Computed values

With HSE03, we obtain for half-Heusler SnPtTi a theoretical band gap of 1.17 eV.
Calculations on a 2D sheet of MgCl₂ (magnesium dichloride) (ε_biax = +1% in plane) with evGW0@r2SCAN (remark: doubtful) yield a theoretical band gap of 10.28 eV.
With DFT (r2SCAN), we obtain for Pd₃Pt₃Y₂ (Pmmm, #47) (+3% (001) biaxial strain, out-of-plane dimension fixed) a theoretical band gap of 0.00 eV.
Calculations on Y3PdNiCuIn3 (P-6) with DFT (r2SCAN) yield a theoretical band gap of 0.00 eV.
Calculations on ZnCuCoTi (F4̄3m, #216) with HSEsol yield a theoretical band gap of 0.00 eV.
With EV93, we obtain for CdPb₆STe₆ (R3m, #160) a theoretical band gap of 0.85 eV.
Calculations on YCaB₂O₆ (R3̄, #148) with rSCAN yield a theoretical band gap of 0.00 eV.
In experiments on CaSnO3 (R-3), the band gap is 4.4 eV (powder, optical absorption). With hybrid DFT (HSE06), we obtain for CaSnO3 (R-3) a theoretical band gap of 4.82 eV.
Calculations on SnGeSeTe (R3m, #160) ((101̄0) plane strained biaxially by -2%) with hybrid DFT (HSE06) yield a theoretical band gap of 0.30 eV.
Calculations on TaMo (Pm-3m) with GW (G₀W₀@PBEsol) yield a theoretical band gap of 0.00 eV.
With hybrid DFT (HSE06), we obtain for Ca₃AsClBr₂ (P4/mmm, #123) a theoretical band gap of 2.59 eV.
Calculations on Hg₂Cd₂MgTe₅ (Imm2, #44) (+4.5% (001) biaxial strain, out-of-plane dimension fixed) with hybrid DFT (HSE06) yield a theoretical band gap of 0.72 eV.
With optB86b-vdW, we obtain for NbTlNa₂O₄ (I4̄2m, #121) a theoretical band gap of 3.48 eV.
With GLLB-SC, we obtain for Al₄CaBaSe₄Te₄ (C222, #21) (+1.5% axial strain along [010] at fixed cross-section) a theoretical band gap of 3.82 eV.
Calculations on TiMgTe₂ (P6₃/mmc, #194) (in the MgZrTe₂ lattice) with mBEEF (remark: doubtful: the gap is so narrow that the bands may be crossed or inverted) yield a theoretical band gap of 0.05 eV.
With DFT (PBEsol), we obtain for Ti2NiLi5 (I4/mmm) (on the lattice of Ti2NiZn5) a theoretical band gap of 0.00 eV.
With hybrid DFT (HSE06), we obtain for Cd₈SeS₃Te₄ (C2, #5) (in the Hg₈SeS₃Te₄ lattice) a theoretical band gap of 1.49 eV.
Calculations on Sn₂AgPd₂Au (P3m1, #156) (in the AuPd₂NiSn₂ lattice) with hybrid DFT (HSE06) yield a theoretical band gap of 0.00 eV.
Calculations on Li₂PtH₆ (lithium hexahydridoplatinate(IV)) (Fm3̄m, #225) (uniaxially strained by +2% along [110]) with hybrid DFT (HSE06) yield a theoretical band gap of 3.84 eV.
Calculations on SrSnTi2O6 (R3) (on the lattice of SrSnHf2O6) with hybrid DFT (HSE06) yield a theoretical band gap of 2.87 eV.
Calculations on BeZn3Se4 (P-43m) with hybrid DFT (HSE06) yield a theoretical band gap of 2.92 eV.
Calculations on Al₂IrCoBe₈ (P4̄m2, #115) (uniaxially strained by +1% along [100]) with TASK yield a theoretical band gap of 0.52 eV.
With DSH, we obtain for C₂H₈N₄O₃ (P2₁/c, #14) a theoretical band gap of 9.41 eV.
With HSEsol, we obtain for FeMnB₈ (P2/m, #10) a theoretical band gap of 0.00 eV.
Calculations on C₁₄H₄S₁₂ (P2₁, #4) with DD-r2SCANH yield a theoretical band gap of 3.01 eV.
Calculations on Mn5CuGe2 (Amm2) (-2% uniaxial strain along [010]) with hybrid DFT (HSE06) yield a theoretical band gap of 0.00 eV.
With hybrid DFT (HSE06), we obtain for La3Cu3Sb4 (I-43d) (at 6 GPa) a theoretical band gap of 0.47 eV.
With sX-LDA, we obtain for C₂ZnN₂ (I4̄2d, #122) a theoretical band gap of 7.10 eV.
Calculations on SnAu₂BaSeS₃ (P1, #1) with HISS yield a theoretical band gap of 2.08 eV.
With MS1, we obtain for Ga2BiSbO8 (Immm) (on the lattice of In2BiSbO8) a theoretical band gap of 0.00 eV.
With DFT (r2SCAN), we obtain for V₂TaSi₆ (C222, #21) ((001) plane strained biaxially by -1.5%) a theoretical band gap of 0.00 eV.
Calculations on InGaSSe (R3m) (+1.6% biaxial strain in the (0001) plane, other dimensions held) with HSE06+D3 yield a theoretical band gap of 1.31 eV.